{"compound": "Ga3AlAs2Sb2", "space_group": "R3m", "method": "DFT (LDA)", "V/N [Å^3/atom]": 25.1}
{"compound": "GeSiC2", "space_group": "R3m", "method": "DFT-r2SCAN", "V/N [Å^3/atom]": 11.6}
{"compound": "Ta3WCo2", "space_group": "Fmm2", "system": "ε_biax = -0.75% in the (001) plane", "method": "EAM (force field)", "V/N [Å^3/atom]": 15.2}
{"compound": "CoNiW2Sb4", "space_group": "P-3m1", "method": "rMS-RPBEl", "V/N [Å^3/atom]": 18.3}
{"compound": "Ga2Se2Te", "space_group": "I4_1md", "system": "ε_biax = +4.5% in the (100) plane", "method": "DFT-r2SCAN", "V/N [Å^3/atom]": 31.4, "expt.": "unstrained Ga2Se2Te (I41md): volume = 28.26 Å³/atom (diffraction)"}
{"compound": "CdAl4Sb4Te", "space_group": "R3m", "method": "DFT (LDA)", "V/N [Å^3/atom]": 29.3}
{"compound": "Mg4SnC2Sb", "space_group": "P-6m2", "method": "r2SCAN+SOC", "V/N [Å^3/atom]": 18.1}
{"compound": "Mg2SiO4", "space_group": "P-3m1", "system": "-2.4% [1-100] uniaxial strain", "method": "DFT-PBEsol", "V/N [Å^3/atom]": 10.4, "expt.": "unstrained Mg2SiO4 (Pnma): volume = 10.36 Å³/atom (295 K, diffraction)"}
{"compound": "CsRbK2Cd4As4", "space_group": "C2/m", "method": "GAM", "V/N [Å^3/atom]": 35.4}
{"compound": "Zn3MoO6", "space_group": "R3", "method": "DFT-PBEsol", "V/N [Å^3/atom]": 10.7}
{"compound": "SO2", "space_group": "P2_1", "system": "P = 1.5 GPa", "method": "rVV10", "V/N [Å^3/atom]": 15.8, "expt.": "SO2 (Aea2) at ambient pressure: volume = 18.45 Å³/atom (143 K, diffraction)"}
{"compound": "Ti3Zn2Si", "space_group": "P4/mmm", "method": "DFT-PBEsol", "V/N [Å^3/atom]": 14.5}